First-principles data

Q: What does PET-OMat-S (machine-learned potential) give for wurtzite ZnS in P63mc (-0.5% biaxial strain in the (0001) plane)?
A: The volume is 20.1 Å³/atom.
Experiment gives unstrained ZnS (P63mc) a volume of 19.81 Å³/atom (diffraction).

Q: What does r²SCAN give for Ge2SiC in Pmm2?
A: The volume is 15.9 Å³/atom.

Q: What does vdW-DF-C09 give for TaHfSr2O6 in C2/m?
A: The volume is 13.3 Å³/atom.

Q: What does r2SCAN+rVV10 give for Al2NaAs2 in R-3m (with the lattice vectors of NaSn2As2)?
A: The calculated Eg is 0.00 eV.